Calculated properties

| Formula | Symmetry | System | experiment | Theory | Remark | Debye temperature from elastic wave velocities [K] |
|---|---|---|---|---|---|---|
| SrIn<sub>2</sub> | P6/mmm | - | - | LDA | doubtful: it relaxed to a cell whose proportions differ from the given one's by over 8% | 220.1 |
| cubic lead(II) titanate | - | relaxed from Pmmm | PbTiO3 (P4mm): Debye temperature 337 K (polycrystal, calorimetric, specific heat) | LDA | - | 512.9 |
| chromium(III) nitride (CrN) | P-6m2 | - | - | GGA-PBE | - | 958.9 |
| wurtzite cadmium(II) telluride | - | - | CdTe (F-43m): Debye temperature 158 K | GGA-PBEsol | - | 160.1 |
| marcasite-type ruthenium diphosphide | - | - | - | GGA-PBEsol | - | 655.7 |
| SnGe | Pmma | - | - | GGA-PBEsol | - | 237.9 |
| In<sub>6</sub>As<sub>5</sub>Sb | Cm | - | - | PET-OMat-S (machine-learned potential) | - | 222.1 |
| HfO2 | Pca21 | - | HfO2 (P21/c): Debye temperature 484 K (polycrystal, from elastic constants, from sonic-resonance elastic moduli) | GGA-PBEsol | - | 489.7 |
| Zn2STe | R3m | - | - | RPBE | - | 249.4 |
| BGaAl<sub>2</sub>Sb<sub>4</sub> | Cm | - | - | PET-MAD-S 1.6 (machine-learned potential) | - | 303.6 |
| MgCdHgSe3 | P3m1 | - | - | LDA | - | 167.8 |
| iron diselenide (FeSe<sub>2</sub>) | Pa-3 | - | FeSe2 (Pnnm): Debye temperature 366 K (calorimetric, low-temperature limit) | PBE+D3(BJ) | - | 500.3 |
| zinc germanium diarsenide (ZnGeAs<sub>2</sub>) | R3m | - | ZnGeAs2 (I-42d): Debye temperature 263 K (from elastic constants) | SevenNet-0 (machine-learned potential) | - | 166.8 |
| Heusler MnCo2Si | Fm-3m | - | Debye temperature 520 K (calorimetric, low-temperature specific heat) | r²SCAN | - | 613.2 |
| Be<sub>5</sub>S<sub>4</sub>Se | I-4m2 | - | - | LDA | - | 661.1 |
| InNaSe | P4/mmm | - | - | GGA-PBE | - | 169.8 |